Computed values

At the GGA-PBEsol level, β-cristobalite SiO2 in I-42d (+2% axial strain in the [001] direction) shows an effective mass of electrons of 0.55 m₀. Measurements on SiO2 (amorphous) find an electron mass of 0.5 m_e (film, tunnelling effective mass, thermally grown thin oxide, Fowler-Nordheim tunnelling).
At the DFT-LDA level, wurtzite GaN in P63mc (at 4 GPa) shows a volume of 11 Å³ per atom. In the lab, GaN (P63mc) at ambient pressure shows a volume of 11.52 Å³/atom (diffraction).
According to GGA-PBEsol, Al4SbAs3 in I-42m has a polycrystalline transverse sound velocity of 3.057 km/s and a Debye temperature Θ_D from the average sound velocity of 349.2 K.
At the GGA-PBEsol level, CaMg2As2 in P-3m1 (at 1 GPa) (remark: without LO-TO splitting) shows a highest phonon wavenumber at q = 0 (without LO–TO splitting) of 284 cm-1.